LiRuBr6 (C2/m) / r2SCAN+rVV10 / energy of formation -0.60 eV per atom
CaYRh2 (P4/mmm) / DFT (r2SCAN) / states at the Fermi level 0.36 per eV per atom
Ruddlesden–Popper Na2La2Ti3O10 / DFT (r2SCAN) / calculated least direct gap slope with log volume 0.52 eV / hydrostatic bulk modulus 133 GPa
SrRh2B2 (I4/mmm) / DFT (r2SCAN) / mean Bader charge (Sr) 1.43 e / mean Bader charge (Rh) -0.49 e / mean Bader charge (B) -0.22 e
Mg2In3VS8 (R-3m) / DFT (r2SCAN) / mean Bader basin volume (Mg) 6.7 Å³ / mean Bader basin volume (In) 14.8 Å³ / mean Bader basin volume (V) 10.2 Å³ / mean Bader basin volume (S) 29.5 Å³
monoclinic ZnWO4 / DFT (r2SCAN) / bulk modulus 161 GPa [observed: bulk modulus 145 GPa (wolframite, powder, high-pressure x-ray diffraction)]
Cu2Co(AsO4)2 (P-1) / r2SCAN+U / energy of formation -1.23 eV per atom
Y2MgCu9 (R-3m) / DFT (r2SCAN) / mean Bader basin volume (Y) 15.4 Å³ / mean Bader basin volume (Mg) 6.8 Å³ / mean Bader basin volume (Cu) 15.9 Å³
Gd3NbO7 (Pnma) / DFT (r2SCAN) / energy of formation -3.56 eV per atom
LaYNiCu (Amm2) / DFT (r2SCAN) / shear modulus 16.5 GPa / Young's modulus 45.3 GPa / Poisson ratio 0.38 / density 6.50 g/cm³ / hydrostatic bulk modulus 60.0 GPa / universal anisotropy index 0.38
Zr2Cr3Fe (Amm2) / DFT (r2SCAN) / mean Bader basin volume (Zr) 15.7 Å³ / mean Bader basin volume (Cr) 16.3 Å³ / mean Bader basin volume (Fe) 16.6 Å³
TaNb2Co9 (R-3m) / DFT (r2SCAN) (remark: metallic, and in good metals electrons carry most of the heat) / bulk over shear modulus 3.56 / longitudinal sound speed 5.65 km/s / transverse sound speed 2.55 km/s / mean sound speed 2.88 km/s / Debye temperature 376 K / minimum lattice thermal conductivity 1.2 W/(m K)
HoAl3 (R-3m) / DFT (r2SCAN) / states at the Fermi level 0.27 per eV per atom
Y3PdAl3Si2 (P-62m) / DFT (r2SCAN) / mean Bader charge (Y) 1.56 e / mean Bader charge (Pd) -2.84 e / mean Bader charge (Al) 0.96 e / mean Bader charge (Si) -2.37 e
RbNdSnBr6 (P312) / r2SCAN+rVV10 (remark: 4f levels left out) / energy above hull 64 meV/atom / density 3.91 g/cm³ / formation energy with spin-orbit coupling -1.646 eV/atom
CaAgCuF6 (P-1) / r2SCAN+U / energy of formation -2.42 eV per atom